DFT results

Formula & Space group & Case & Functional & Remark & Result & measured \\
\hline
BiMgZnAlTe2 & P3m1 & - & r²SCAN+rVV10 & - & shear modulus of elasticity 20 GPa; E 51 GPa & - \\
calcium metavanadate (CaV2O6) & Pbcn & - & r²SCAN+U & - & bulk elastic modulus 111 GPa & CaV2O6 (C2/m): bulk modulus = 49.1 GPa (powder, high-pressure synchrotron X-ray diffraction) \\
Be2PCl & I-42d & - & r2SCAN meta-GGA & - & magnetic moment per atom 0.00 μB/atom & - \\
SnGe2O6 & P-31m & temperature: 300 & r2SCAN meta-GGA & - & lattice thermal conductivity along the most conductive direction at 300 K (BTE, r2SCAN) 31.64 W/(m K); average lattice thermal conductivity κ_L at 300 K without isotope scattering (Boltzmann transport equation, r2SCAN) 32.15 W/(m K); 4-phonon to total scattering rate ratio for heat-carrying modes (phonon BTE, r2SCAN, 300 K) 2.0 %; mean free path above which phonons carry half of the heat at 300 K (Boltzmann transport, r²SCAN) 111.9 nm; r2SCAN phonon thermal conductivity in the a direction at 300 K from Boltzmann transport theory 30.51 W/(m K); κ_ph(300 K) parallel to b from the Peierls–Boltzmann equation at the r²SCAN level 30.51 W/(m K) & - \\
NaSr2MgRe2O9 & P4/mmm & - & r2SCAN meta-GGA & - & shear modulus of elasticity 89 GPa; E 224 GPa & - \\
ordered Bi2Te2.5S0.5 & R-3m & - & r²SCAN+rVV10 & - & bulk elastic modulus 30 GPa & - \\
NiCr2O7 & P21/c & (001) surface & r²SCAN+U & - & surface energy γ 0.24 J m-2 & - \\
TiNb3Te3I5 & Cm & (201) facet & r²SCAN+rVV10 & may be polar & surface energy γ 0.42 J m-2 & - \\
CaCuP & P63/mmc & - & r²SCAN+rVV10 & - & average volume per atom 18.1 Å³ per atom & - \\
ordered RuSe1.5S0.5 & R-3 & - & r²SCAN+rVV10 & - & shear modulus of elasticity 108 GPa; E 266 GPa & - \\
ZrAuTl & F-43m & - & r2SCAN meta-GGA & - & magnetic moment per atom 0.00 μB/atom & - \\
La8Ti3W13O51 & P3m1 & - & r2SCAN meta-GGA & - & magnetic moment per atom 0.00 μB/atom & - \\
Zn7CoTe8 & P-4m2 & - & HSE06 hybrid DFT & - & calculated band gap 2.10 eV & - \\
HgIn2O2IBr2 & P-1 & - & r²SCAN+rVV10 & - & average volume per atom 28.3 Å³ per atom & - \\
CuAuGaAlTe4 & I-4 & temperature: 600, bands: hse06, carriers: holes, doping: 19 & r²SCAN's bands fitted to HSE06's (with spin-orbit coupling) & - & electronic band gap used (HSE06 hybrid functional, spin-orbit effects included) 1.11 eV & - \\
ThVN3 & R3c & temperature: 300 & Boltzmann equation in r²SCAN & - & orientationally averaged κ_lat at 300 K from r2SCAN 5.1 W/(m K); κ_lat along the lowest-conductivity axis (T = 300 K, BTE, r²SCAN) 5.04 W/(m K); κ_ph anisotropy ratio (max/min, 300 K, r2SCAN-BTE) 1.02; mean fractional phonon linewidth at T = 300 K from r²SCAN Boltzmann transport calculations 2.87 %; relative coherence contribution to the lattice thermal conductivity at 300 K (BTE, r2SCAN) 10.53 % & - \\
PbAl2O5 & Cmcm & - & HSE06 hybrid DFT & - & calculated min. direct gap 3.45 eV; crystal density 6.14 g cm⁻³; energy relative to the most stable decomposition products 111 meV atom⁻¹ & - \\
La2Zn3Ga6 & P-62m & - & r2SCAN meta-GGA & - & crystal density 6.79 g cm⁻³; atomization energy per atom 3.16 eV per atom; D(E_F) 0.394 per eV per atom & - \\
ScCr(BO3)2 & R-3 & - & r2SCAN meta-GGA & - & degree of cancellation of the positive thermal expansivity contribution by negative-γ phonon modes at T = 300 K (r2SCAN meta-GGA) 1 %; r2SCAN full-QHA average linear CTE at 300 K 4.8 ppm/K & - \\
Na5InSe4 & Pbca & (111) surface & r²SCAN+rVV10 & - & surface energy γ 0.36 J m-2 & - \\
K2TiTeO6 & Fm-3m & (311) facet & r2SCAN meta-GGA & - & surface energy γ 0.86 J m-2 & - \\
CoNiBe2 & Pmc21 & (101) facet & r2SCAN meta-GGA & - & surface energy γ 2.60 J m-2 & - \\
Co3InSnS2 & R-3m & temperature: 300 & Boltzmann equation in PET-MAD, on a structure that the potential relaxed and DFT didn't & - & mean lattice thermal conductivity κ_L at 300 K (BTE, machine learning potential) 3.89 W/(m K); lattice thermal conductivity along the most conductive direction at 300 K from the Boltzmann transport equation with a machine-learned potential 4.51 W/(m K); MLIP-BTE phonon thermal conductivity at 300 K, minimised over all directions 2.66 W/(m K); lattice thermal conductivity anisotropy ratio κ_max/κ_min at 300 K (BTE, machine-learned potential) 1.69; κ_L,avg (300 K, isotopically pure, BTE, MLIP) 3.95 W/(m K); MLIP-BTE average phonon linewidth normalized by frequency at 300 K 2.11 % & - \\
PrBe2Zn2Al & Cmmm & - & a learned potential, on a structure that the potential relaxed and DFT didn't & - & volume of the MLFF-optimized structure without DFT optimization 15.66 Å³ per atom; E_f (MLIP energy and geometry, not DFT-relaxed) -0.168 eV per atom; MLIP energy above competing phases (MLIP-relaxed structure, no DFT relaxation) 140 meV atom⁻¹ & - \\
RbLuZnF6 & Pnma & - & PBE0 & - & average volume per atom 16.1 Å³ per atom & - \\
Li2Cu & P6/mmm & - & r2SCAN meta-GGA & - & E_form 0.04 eV per atom & - \\
TlCuO & I41/a & temperature: 300 & Boltzmann equation in r²SCAN+U & - & r2SCAN+U BTE lattice thermal conductivity κ_lat at 300 K, averaged over x, y and z 0.38 W/(m K); lattice thermal conductivity along the least conductive direction at 300 K (BTE, r2SCAN+U) 0.37 W/(m K); κ_L,max/κ_L,min at 300 K from the r²SCAN+U phonon BTE 1.12; mean fractional linewidth ⟨Γ/ω⟩ at T = 300 K from the r2SCAN+U phonon Boltzmann equation 7.64 %; coherence fraction κ_C/κ_L at 300 K (r2SCAN+U, BTE) 52.96 % & - \\
strontium zinc oxide (SrZnO2) & P3m1 & - & DD-r²SCANH with spin-orbit coupling & - & calculated band gap 4.40 eV & SrZnO2 (Pnma): band gap = 3.95 eV (nanostructure, optical absorption edge) \\
La2MnO4 & P42/ncm & - & r²SCAN+U & - & shear modulus of elasticity 44 GPa; E 119 GPa & - \\
Tl2Ca2Pb2Mg3Ge4S16 & I-42d & - & HSE06 hybrid DFT & - & calculated min. direct gap 3.22 eV; crystal density 4.21 g cm⁻³; energy relative to the most stable decomposition products 36 meV atom⁻¹ & - \\
Os4AlSi3 & R3 & (11-20) facet & r2SCAN meta-GGA & - & surface energy γ 2.59 J m-2 & - \\
Cs2CdGeTe4 & C2 & - & r²SCAN+rVV10 & - & E_form -0.72 eV per atom & - \\